{"compound": "anatase-type ZrO2", "system": "(110) surface plane, 7.1-Å-thick slab", "method": "r2SCAN", "average nearest-neighbor distance [Å]": 2.001, "film thickness (nucleus to nucleus) [Å]": 5.876, "separation of the closest pair of atoms [Å]": 1.941}
{"compound": "Sr2BaTeS2", "space_group": "Cc, monoclinic", "method": "HSE06", "Debye temperature Θ_D from the average sound velocity [K]": 250.6}
{"compound": "C54 TiSi2", "space_group": "Fddd, orthorhombic", "system": "vanadium substituting for Ti, site fraction 1/12", "method": "PBEsol+DMFT", "maximum long-time d-shell magnetic moment in the paramagnetic phase [μB]": 0.147, "largest equal-time local magnetic moment of any d shell [μB]": 1.845}
{"compound": "Th-Pd-In compound Th2Pd2In", "space_group": "P4/mbm, tetragonal", "system": "neutral Th_In, calculated in a cell of 30 atoms", "method": "r2SCAN+SOC", "mean density of states in a window of roughly ±0.4 eV centred on E_F [states/eV per atom]": 0.734}
{"compound": "CmAs", "space_group": "Fm-3m", "system": "(001) surface, 11.6 Å film", "method": "HSE06", "remark": "doubtful: it includes the strain energy of another functional's geometry", "surface energy per unit area [J m-2]": 0.65}
{"compound": "ReSSe", "space_group": "I-4m2, tetragonal", "system": "N_S, site fraction 1/8", "method": "r2SCAN", "lattice constant a [Å]": 6.819, "c-axis lattice parameter [Å]": 9.656, "doped-site bond distance d_avg, averaged over the 3 nearest neighbours [Å]": 2.053, "volume change per atom [%]": -1.700}
{"compound": "Ca6YSe8 (calcium yttrium selenide)", "space_group": "Fm-3m, cubic", "system": "neutral H_i, 30 atoms per supercell, pure elements as reference", "method": "PET-MAD-S 1.6 (machine-learned potential)", "energy of formation [eV]": -0.38}
{"compound": "K3ZrNb2O9 (potassium zirconium niobium oxide)", "space_group": "P-3m1, trigonal", "system": "neutral N_i, 30 atoms per supercell, pure elements as reference", "method": "HSE06", "remark": "doubtful: it includes the strain energy of another functional's geometry", "energy of formation [eV]": 0.39}
{"compound": "Cd4ZnSTe4", "space_group": "Cm", "system": "As substituting for Te (site 2 of 4), 1 in 12", "method": "LDA", "substitutional energy [eV]": 1.38}
{"compound": "Ru-Co compound Ru5Co", "space_group": "R32, rhombohedral", "method": "PBEsol+DMFT", "maximum long-time d-shell magnetic moment in the paramagnetic phase [μB]": 0.297, "largest equal-time local magnetic moment of any d shell [μB]": 1.574}
{"compound": "Zr-Ir compound Zr5Ir3", "space_group": "P6_3/mcm, hexagonal", "system": "Ru_Ir, site fraction 1/12", "method": "PET-OMat-S (machine-learned potential)", "substitutional energy [eV]": 0.91}
{"compound": "Y-Sc-Cu compound Y5ScCu4", "space_group": "P4/mmm, tetragonal", "system": "(110) surface plane, 9.7-Å-thick slab", "method": "r2SCAN", "surface energy per unit area [J m-2]": 1.12}
{"compound": "La3CoGa3Sn2", "space_group": "P-62m", "system": "(10-10) surface, 6.4 Å film", "method": "PBEsol+DMFT", "maximum long-time d-shell magnetic moment in the paramagnetic phase [μB]": 0.143, "largest equal-time local magnetic moment of any d shell [μB]": 1.432, "effective mass enhancement": 1.052}
{"compound": "BiAgOSe", "space_group": "P4/nmm, tetragonal", "system": "neutral Ag_i, 32 atoms per supercell, pure elements as reference", "method": "r2SCAN+D3(BJ)+SOC", "energy of formation [eV]": 2.01}
{"compound": "Sr3GeO", "space_group": "Pnma, orthorhombic", "method": "r2SCAN", "calculated density [g cm⁻³]": 4.507, "average nearest-neighbor distance [Å]": 2.691, "lattice constant a [Å]": 7.166, "b lattice parameter [Å]": 10.12, "c-axis lattice parameter [Å]": 7.141, "average distance d_avg from Ge to the 8 nearest atoms [Å]": 3.381, "lab value": "a = 7.133, b = 10.097, c = 7.145 Å (diffraction, on the paper's own axes)"}
{"compound": "TiHfS2Se2", "space_group": "P2/m, monoclinic", "system": "nanosheet, 1-layer", "method": "r2SCAN+D3(BJ)", "average nearest-neighbor distance [Å]": 2.505, "vertical height h between the lowest and highest atoms [Å]": 3.203, "lattice constant a [Å]": 3.587, "b lattice parameter [Å]": 6.205}
{"compound": "Cu2SiSe3", "space_group": "Cmc2_1, orthorhombic", "system": "(100) surface plane, 17.2-Å-thick slab", "method": "r2SCAN+D4", "conduction band minimum below the vacuum level [eV]": 3.67}
{"compound": "ZrSn4S10 (zirconium tin sulfide)", "system": "nanosheet", "method": "PBEsol", "conduction band minimum below the vacuum level [eV]": 5.73}
{"compound": "Au-Cu-In-Sn compound Au4CuInSn6", "space_group": "P1, triclinic", "system": "neutral V_Sn (next to 4 Au and 2 Cu), 24 atoms per supercell, pure elements as reference", "method": "optB88-vdW", "remark": "doubtful: it includes the strain energy of another functional's geometry", "energy of formation [eV]": 0.89}
{"compound": "Cr3C2 (chromium carbide)", "space_group": "Cmcm, orthorhombic", "system": "W_Cr (site 1 of 2), site fraction 1/18", "method": "AM05", "mean density of states in a window of roughly ±0.4 eV centred on E_F [states/eV per atom]": 0.748}
{"compound": "SrScSb (strontium scandium antimonide)", "space_group": "I4/mmm, tetragonal", "system": "neutral V_Sb, 30 atoms per supercell, pure elements as reference", "method": "MS-PBEl", "remark": "doubtful: it includes the strain energy of another functional's geometry", "energy of formation [eV]": 3.90}
{"compound": "W-Ir-Co compound WIrCo2", "system": "(010) slab, ~9 Å thick ({10-10} of the parent hexagonal lattice), outermost Ir replaced by Ru", "method": "PBEsol", "average nearest-neighbor distance [Å]": 2.464, "vertical height h between the lowest and highest atoms [Å]": 7.269, "nearest-neighbour separation between a substitutional atom and the host film [Å]": 2.497}
{"compound": "V-Mo compound V5Mo", "space_group": "C2/m, monoclinic", "system": "(100) surface plane, 11.0-Å-thick slab", "method": "r2SCAN+rVV10", "computed energy band gap [eV]": 0.00}
{"compound": "VIrO5", "space_group": "C2/c", "system": "neutral V vacancy, 28-atom cell, from the pure elements", "method": "HSE06", "remark": "doubtful: it includes the strain energy of another functional's geometry", "energy of formation [eV]": 11.03}
{"compound": "MgTl2ZnF6 (magnesium thallium zinc fluoride)", "space_group": "Fm-3m, cubic", "system": "Au_Zn, site fraction 1/4", "method": "r2SCAN+rVV10", "computed largest energy gap near the Fermi level [eV]": 2.844, "computed ε(lowest unoccupied) − ε(highest occupied) [eV]": 0.000}
{"compound": "Sn3Ge4", "space_group": "P-1", "system": "Si substituting for Sn (site 3 of 3), 1 in 12", "method": "HSE06", "mean density of states in a window of roughly ±0.4 eV centred on E_F [states/eV per atom]": 0.034}
{"compound": "Sc-Hf-Ir-Co compound ScHfIrCo", "space_group": "F-43m, cubic", "system": "neutral He_i, 32 atoms per supercell, pure elements as reference", "method": "PBEsol", "energy of formation [eV]": 3.62}
{"compound": "La-In-Bi compound LaIn3Bi2", "space_group": "C2/c, monoclinic", "system": "(001) surface plane, 18.4-Å-thick slab", "method": "HSE06", "computed energy band gap [eV]": 0.00}
{"compound": "Ta-Mo compound Ta3Mo", "space_group": "P2_1/m, monoclinic", "system": "(010) surface plane, 9.2-Å-thick slab", "method": "PBEsol", "mean density of states in a window of roughly ±0.2 eV centred on E_F [states/eV per atom]": 0.926}
{"compound": "Fe2P2O7", "system": "(010) slab, thickness t ≈ 12 Å", "method": "WC", "maximum site-projected spin moment [μB]": 3.519}
{"compound": "Mn2CoAl2B2 (manganese cobalt aluminum boride)", "space_group": "Cmmm, orthorhombic", "system": "(100) surface plane, 4.3-Å-thick slab", "method": "r2SCAN", "total magnetic moment per atom [Bohr magnetons per atom]": 1.05}
{"compound": "Sb2Se2Te", "space_group": "R3m, rhombohedral", "system": "Bi_Sb (next to 6 Se), site fraction 1/14", "method": "HSE06+D3(BJ)", "remark": "doubtful: it includes the strain energy of another functional's geometry", "substitutional energy [eV]": -0.41}